Simulation summary

According to SCAN, a (111)-oriented surface of vacancy-ordered double perovskite cesium zirconium iodide (6.7-Å-thick slab) (remark: doubtful: it includes the strain energy of another functional's geometry) has a surface energy σ of 0.07 J/m2. At the LAK level, the (110) surface of Ta2O5 (space group Cmmm) (11.1 Å film) (remark: doubtful: it includes the strain energy of another functional's geometry) shows a surface energy σ of 0.72 J/m2. In experiments on CdSe (P63mc), the electron affinity is 4.95 eV (approximate value). According to GGA-PBEsol, a (11-20)-oriented surface of wurtzite cadmium selenide (8.6-Å-thick slab) has a CBM depth below vacuum of 4.27 eV. According to SCAN, a Nb-on-Ti substitution in ordered Hf0.5Zr0.25Ti0.25N (space group P2/m) (1 of 4 replaced) has an average DOS within approximately ±0.4 eV of the Fermi level of 0.370 states/eV per atom. In the lab, FeB (Pnma) shows a work function of 3.6 eV. At the DFT-LDA level, a (001)-oriented surface of FeB (iron monoboride) (space group Cmcm) (4.4-Å-thick slab) shows a work function of 5.33 eV. According to r²SCAN, a neutral Si-on-Ge antisite (site 3 of 5) in SnSi4Ge5 (space group Cm) (30-atom cell) has a mean outward relaxation of the nearest neighbours around the defect of -0.036 Å and a maximum host-atom displacement of 0.038 Å. According to DFT-LDA, GaAlAs2 (space group Cm) has a computed Eg of 0.80 eV. According to GGA-PBE, ScLuGe2O7 (space group C2) has an atomic volume of 13.2 A^3/atom. At the GGA-PBE level, the (0001) surface of Sr3CrN3 (space group P63/m) (5.3 Å film) (remark: doubtful) shows an ionization potential of 2.34 eV. In experiments on bulk AlP (zincblende, F-43m), the band gap is 2.42 eV (300 K, indirect). According to HSE, a (0001)-oriented surface of AlP (aluminum phosphide) (space group R-3m) (6.6-Å-thick slab) has a computed Eg of 2.98 eV. At the GGA-PBEsol level, a neutral vacant B site in CrB-type molybdenum monoboride (28-atom simulation cell) shows an average DOS within approximately ±0.4 eV of the Fermi level of 0.429 states/eV per atom. According to PBE+D3(BJ), Sn2S3Se (space group P3m1) has a lattice parameter a of 3.714 Å and a lattice parameter c of 11.78 Å. At the GGA-PBE level, the (10-10) surface of TaNb2N3 (space group P-62m) (4.5 Å film) shows a surface energy σ of 2.47 J/m2. According to GGA-PBEsol, Li2Ga2Te3Se (space group Fmm2) has a shear modulus (VRH average) of 13.01 GPa, a VRH-averaged elastic modulus E of 34.65 GPa, a largest normal-mode wavenumber at the simulation cell's Brillouin-zone center of 373.3 1/cm, an enthalpy of mixing ΔH_mix from the P-4m2 end members LiGaSe2 and LiGaTe2 of 5.234 meV/atom, a ν (Hill average) of 0.331 and an isotropic aggregate VP of 3.329 km s⁻¹. At the HSE level, a (11-20)-oriented surface of In2NP (space group P3m1) (7.8-Å-thick slab) shows an ionization potential of 5.65 eV. When Hg2Na (P6/mmm) is measured, the band gap is 0 eV (hexagonal, a metal, no gap). According to r²SCAN, Hg2Na (space group P6/mmm) has a computed Eg of 0.00 eV. According to HSE, a sheet of BiSbS2I2 (space group Pmc21) (1 layer) has a CBM depth below vacuum of 4.35 eV. At the GGA-PBE level, a neutral vacant In site in GaInO3 (space group R32) (vs. pure elements, 40 atoms/cell) (remark: doubtful: it includes the strain energy of another functional's geometry) shows a ΔEf of 7.35 eV. At the GGA-PBEsol level, Ti3CN2 (space group Immm) shows an average DOS within approximately ±0.2 eV of the Fermi level of 0.350 states/eV per atom. At the HSE06@PBE level, an atomically thin sheet of ZnCl2 (zinc chloride) (space group P4_2/nmc) (2-layer slab) shows a CBM depth below vacuum of 3.24 eV. At the r²SCAN level, a (001)-oriented surface of Sc2YN3 (space group Immm) (4.9-Å-thick slab) shows a computed Eg of 0.00 eV. In experiments on SnO2 (Pbcn), the band gap is 3.79 eV (film, (100) face, optical transmittance). At the PBE+rVV10L level, the (100) surface of α-PbO2-type SnO2 (space group Pbcn) (9.6 Å film) shows a computed direct band gap of 1.064 eV. According to r²SCAN, a neutral vacant Ga site (site 2 of 3) in Ga3In3As5Sb (space group P3m1) (36-atom simulation cell) has a mean outward relaxation of the nearest neighbours around the defect of -0.511 Å and a maximum host-atom displacement of 2.163 Å. According to vdW-DF-C09, a Ta-on-Ti substitution (site 1 of 2) in TiSiC2 (space group P3m1) (1 of 8 replaced) (remark: doubtful) has a net μ_spin per cell of 0.002 Bohr magnetons and a largest on-site spin moment of 0.001 Bohr magnetons.